Computed values

At the r²SCAN level, Ga4Si3P3N13(221) (P-43n) (remark: perhaps lowered by a distortion) shows a surface energy of 2.29 J m⁻². At the GGA-PBEsol level, HfScN2 (P4/mmm) shows an electrical resistivity due to phonon scattering at room temperature along the least resistive direction of 8.78 uOhm cm, a ρ_max/ρ_min over crystal directions of 1.06, a phonon contribution to the electrical resistivity at 77 K (Ziman formula) of 0.66 uOhm cm, a temperature coefficient of the phonon-limited resistivity at room temperature of 0.479 % per K, a Drude transport lifetime τ_tr at room temperature of 11.3 fs and a DFT-PBEsol intraband plasma frequency of 6.89 eV. At the r²SCAN level, Sc4ON3(100) (Pm-3m) shows a surface energy of 1.37 J m⁻². According to r²SCAN, protoenstatite (MgSiO3) has an ε_elec from r2SCAN of 2.68. As measured, MgSiO3 (Pbca) has an electronic permittivity of 2.66 (along c, 60 K, polarised infrared reflectance). According to DD-r²SCANH with spin-orbit coupling, BeSnP2 (P-4m2) has a calculated bandgap of 1.18 eV. At the r²SCAN+rVV10 level, Zn2HgSbI3 (Pmm2) shows a magnetization M of 0.00 μ_B/atom. At the r²SCAN level, Fe4MnNb3Sb4 (P-43m) shows a largest atomic magnetic moment of 3.69 μB, a saturation magnetization of 0.00 T and an energetic preference for ferromagnetism over the lowest-lying alternative ordering of -7 meV per magnetic atom. According to r²SCAN, the (100) surface of CuAu2TaTe4 (P-42m) has a surface energy of 0.32 J m⁻². According to r²SCAN, RbAuGe2Cl6 (Pa-3) has a magnetization M of 0.00 μ_B/atom. According to HSE, PbSn2S5 (Pnma) has a calculated bandgap of 1.13 eV. At the r²SCAN+rVV10 level, NaC6 (P6/mmm) shows a density of 2.20 g/cm^3, a decomposition energy (negative if stable) of 18 meV/atom, a cohesive energy of the solid of 6.75 eV/atom and a density of states at the Fermi energy of 0.22 per eV per atom. According to strained cells' levels (r²SCAN, without spin-orbit coupling), MoLiO2 (P-1) (temperature: 900, bands: hse06, carriers: holes, doping: 19) has a valence-band deformation potential of 2.6 eV. At the strained cells' stresses (r²SCAN) level, ordered KAs0.5P0.5 (P2_12_12_1) (temperature: 600, bands: hse06, carriers: electrons, doping: 19) shows a longitudinal elastic stiffness given to AMSET of 35 GPa. According to a switching path (energies and Berry phases in r²SCAN+rVV10), InCu2SbS4 (Cm) has an intrinsic ferroelectric switching field E_sw of 58.6 MV/cm. At the PBEsol+DMFT at 600 K with no U on the anions level, CaPrMgFeO6 (P21) (double counting: following, bands: pbesol, kelvin: 600, wavelength: 633) (remark: 4f levels left out) shows an energy gap of the paramagnetic state in the DFT+DMFT calculation of optical properties of 1.3 eV, a DMFT reflectance at 633 nm of 27 %, an α(633 nm) from DMFT of 15.7 per μm, a photon energy at which an insulator's DMFT absorption coefficient reaches 5 μm⁻¹ of 1.5 eV and a solar absorptance α_s of a 200 nm thick film (DMFT) of 61 %. At the r²SCAN level, Ni6SiO8(210) (Fm-3m) shows a surface energy of 1.61 J m⁻².